First-principles data

Within HSE06 hybrid DFT, AuRh in Fddd is found to have a net magnetization of 0.6 μB per atom. Sc2CrAuC in P4/mmm (at 4 GPa) was studied in r2SCAN meta-GGA, where its N(E) within ~0.2 eV of E_F equals 0.391 states/eV per atom and its spin polarisation of the electronic states near the Fermi level equals 26.84 %. Within r2SCAN meta-GGA, MgSiO3 in C2/m (+0.8% biaxial strain in the (001) plane) is found to have a distance from oxygen to the furthest atom in its first coordination sphere of 1.705 angstrom and a strain perpendicular to the (001) plane of -0.263 %. Within HSE06 hybrid DFT, Ca2Pb in Fm-3m (remark: without LO-TO splitting) is found to have an ω_max(Γ) of 172 cm-1. Within r2SCAN+D3(BJ)-ATM, PtMo3NbTa3 in Pmmm is found to have a formation energy per atom of -0.3 eV atom⁻¹. GaNaSi in P63/mmc was studied in DFT (PBEsol) (remark: without LO-TO splitting), where its ω_max(Γ) equals 393 cm-1. Within HSE06 hybrid DFT, 4H-metallic silver in P63/mmc (+2.4% uniaxial strain parallel to [11-20]) (remark: without LO-TO splitting) is found to have an ω_max(Γ) of 152 cm-1. NbCr2C2N in Amm2 was studied in DFT (PBEsol), where its volume equals 9 Å^3/atom. Within r2SCAN+D4, ordered Ga0.75Al0.25P0.25As0.75 in Pmm2 (ε_biax = +1% in the (001) plane) is found to have an energy difference ΔE with respect to the unstrained lattice of 1.754 meV/atom and a mean biaxial stress (tension positive) of 1.266 GPa. Within WC, ordered In0.25Al0.75As in I-42m (remark: doubtful: it includes the strain energy of another functional's geometry) is found to have a formation energy per atom of -0.4 eV atom⁻¹. Within DFT (PBEsol), GaScO3 in P63/mmc is found to have a volume of 11 Å^3/atom. manganese aluminium boride MAB phase (uniaxial [100] strain of +2%, laterally clamped) was studied in HSE06 hybrid DFT, where its calculated band-gap energy equals 0.0 eV. Experimentally, unstrained Mn2AlB2 (Cmmm) has a band gap of 0 eV (metallic, no gap). Within HSE12+SOC, CuScHf in P4/mmm is found to have a calculated band-gap energy of 0.0 eV. Within r2SCAN meta-GGA, MgK2GeSe2S2 in C2 (remark: doubtful) is found to have a hole eff. mass (directional harmonic avg.) of 1.377 mₑ. Y2Au2Al in Cmmm was studied in PET-MAD-S 1.6 (machine-learned potential), where its bulk modulus equals 78 GPa. Al5GaAg in P4/mmm was studied in MACE-MPA-0 (machine-learned potential) (remark: without LO-TO splitting), where its ω_max(Γ) equals 254 cm-1. Within HSE06 hybrid DFT, IrRu3Sc2 in R-3m is found to have a N(E) within ~0.4 eV of E_F of 0.618 states/eV per atom. Within DFT (PBEsol), Ruddlesden-Popper dibarium stannate (sheared by +3% between the [001] and [100] axes) (remark: without LO-TO splitting) is found to have an ω_max(Γ) of 601 cm-1. Ca2GaSi3 in Pmm2 was studied in PET-OMAD-S (machine-learned potential) (remark: without LO-TO splitting), where its ω_max(Γ) equals 446 cm-1. SnCa2S3 in Immm was studied in r2SCAN+D3(BJ)-ATM, where its average high-frequency dielectric constant equals 7.923 and its static refractive index n(0) averaged over directions equals 2.815. KRb5O2Te in P4/mmm was studied in HSE06 hybrid DFT, where its calculated direct gap E_g,dir equals 1.196 eV. LaAgIn5 in P4/mmm was studied in r2SCAN+SOC, where its volume equals 26 Å^3/atom. Within HSEsol, Al2Ru in Fddd (ε_biax = -1% in the (100) plane) is found to have a calculated direct gap E_g,dir of 1.797 eV, an energy difference ΔE with respect to the unstrained lattice of 3.987 meV/atom and a mean biaxial stress (tension positive) of -4.652 GPa. AlTlPAs in P3m1 was studied in HSE06 hybrid DFT, where its calculated band-gap energy equals 0.5 eV. Within WC, Y2CuGa in Fm-3m (remark: doubtful: it includes the strain energy of another functional's geometry) is found to have a formation energy per atom of -0.4 eV atom⁻¹. YScSi in P4/nmm was studied in SCAN, where its calculated band-gap energy equals 0.0 eV. Within DFT (PBEsol), Al6Cu2RhPt3 in I4mm ((001) in-plane biaxial strain of +2%, no out-of-plane cell relaxation) (remark: without LO-TO splitting) is found to have an ω_max(Γ) of 327 cm-1. K2RbTeH in P4/mmm was studied in r2SCAN0+SOC, where its calculated band-gap energy equals 4.2 eV. Within DFT-LDA, In2ZnGeN4 in Pm is found to have a volume of 13 Å^3/atom. WRu4Al3 in Pmmm was studied in WC, where its N(E) within ~0.2 eV of E_F equals 0.455 states/eV per atom. Within sX-LDA, InAg2BS4 in I-4 ((001) in-plane biaxial strain of +3%, no out-of-plane cell relaxation) is found to have a calculated direct gap E_g,dir of 1.972 eV. ordered Sn0.375Si0.625 in R3m (under an applied pressure of 2 GPa) was studied in rev-vdW-DF2, where its calculated band-gap energy equals 0.0 eV.